rock salt SrS (Fm-3m), at 6 GPa
functional: r²SCAN
volume per atom: 25.2 Å^3/atom
expt.: SrS (Fm-3m) at ambient pressure: volume = 27.14 Å³/atom (diffraction)

trigonal ordered In$_{0.5}$Al$_{0.5}$Sb (P3m1)
functional: r²SCAN
m$_h$* (harmonic average over directions): 0.140 mₑ

trigonal ordered ZnS$_{0.5}$Se$_{0.5}$ (P3m1), -0.8% (0001) biaxial strain
functional: GGA-PBEsol
bulk modulus: 75 GPa

antifluorite K$_2$Se (Fm-3m)
functional: GW (G0W0@PBEsol)
calculated energy gap: 3.73 eV